Simulation summary

* VCo₂NiSi₂ (#26), ε_biax = +2.4% in the (001) plane: SevenNet-0 (machine-learned potential) V/N 11.7 A^3/atom
* AgBiBr4 (R-3m): PBE+D3(BJ) V/N 28.7 A^3/atom
* calcite CaCO₃ (#167): PBE V/N 12.7 A^3/atom; vs measured: volume = 12.27 Å³/atom (diffraction)
* W (#225): PBE V/N 16.4 A^3/atom; vs measured: W (Im-3m): volume = 15.85 Å³/atom (diffraction)
* ordered In₁.₅Al₀.₅BN₃ (#8), external pressure of 2.5 GPa: SevenNet-l3i5 (machine-learned potential) V/N 11.2 A^3/atom
* Hg₂AsI (#160): PBE+D3(BJ) V/N 34.0 A^3/atom
* In₂GaBN₄ (#8): PBE V/N 12.1 A^3/atom
* ordered Cd₀.₂₅Hg₀.₂₅Zn₀.₅Te (#160), ε_biax = +2.25% in the (0001) plane: PET-OMAD-S (machine-learned potential) V/N 32.1 A^3/atom
* ordered Sr₀.₅Ca₀.₅SnO₃ (#123): PBE+U V/N 13.7 A^3/atom
* coesite (SiO₂), ε_biax = +2.25% in the (001) plane: non-SCC DFTB (tight binding) V/N 11.3 A^3/atom; vs measured: unstrained SiO2 (C2/c): volume = 12.71 Å³/atom (diffraction)
* InAlO3 (R3c): SevenNet-0 (machine-learned potential) V/N 10.6 A^3/atom
* ordered Ge₀.₂₅Si₀.₇₅C (#156): r²SCAN V/N 10.7 A^3/atom
* MnFeCo₃Pd₃ (#99), ε_biax = +0.8% in the (001) plane: MACE-MPA-0 (machine-learned potential) V/N 13.4 A^3/atom
* MnCoNi₂ (#47), -1.2% uniaxial deformation along [100]: PBEsol V/N 10.6 A^3/atom
* FePtNi₂ (#25), +0.75% uniaxial deformation along [100]: SevenNet-l3i5 (machine-learned potential) V/N 12.5 A^3/atom
* TiBiFe₂O₆ (#146): PBEsol V/N 11.3 A^3/atom
* ordered Hg₀.₂₅Zn₀.₇₅Se₀.₅Te₀.₅ (#25), ε_biax = +1% in the (001) plane: PET-OMat-S (machine-learned potential) V/N 28.5 A^3/atom
* GeC (#194): MACE-MPA-0+D3(BJ) (machine-learned potential) V/N 15.1 A^3/atom
* CaBiI (Fmmm), at 4 GPa: PBE V/N 30.8 A^3/atom
* ordered Na₀.₅Li₀.₅SbF₆ (#166): PBEsol V/N 16.7 A^3/atom
* CoNiCu (C2): PBEsol V/N 10.7 A^3/atom
* Ta₂ZnSi (#47): PBE V/N 15.9 A^3/atom
* CuAu-I Al₀.₅Ga₀.₅As: PBEsol V/N 22.8 A^3/atom
* TaW₂ (#69), ε_biax = +1.2% in the (001) plane: MACE-MPA-0 (machine-learned potential) V/N 17.0 A^3/atom
* In2Sb2Se3Te3 (Imm2), -1% uniaxial strain along [001]: PBEsol V/N 27.3 A^3/atom
* ordered RuGe₀.₅Si₀.₅ (#11): PET-OMat-S (machine-learned potential) V/N 14.3 A^3/atom
* NaBa4Bi3O (I4/mcm), +2% uniaxial strain along [001]: MACE-MPA-0 (machine-learned potential) V/N 37.2 A^3/atom
* MgSn₃Cd₂O₆ (#99), external pressure of 1.5 GPa: SevenNet-l3i5+D3(BJ) (machine-learned potential) V/N 15.0 A^3/atom
* I2O5 (P21/c), +1.5% biaxial strain in the (010) plane: r²SCAN V/N 16.0 A^3/atom
* layered hexagonal AlN, -2.4% uniaxial deformation along [0001]: MACE-MPA-0+D3(BJ) (machine-learned potential) V/N 9.5 A^3/atom; vs measured: unstrained AlN (P63mc): volume = 10.43 Å³/atom (diffraction)
* HfVN2F2 (Pm): PET-OMat-S (machine-learned potential) V/N 12.3 A^3/atom
* ordered Ga₀.₄Al₀.₆P₀.₆As₀.₄ (#44): PET-MAD-S 1.6 (machine-learned potential) V/N 21.4 A^3/atom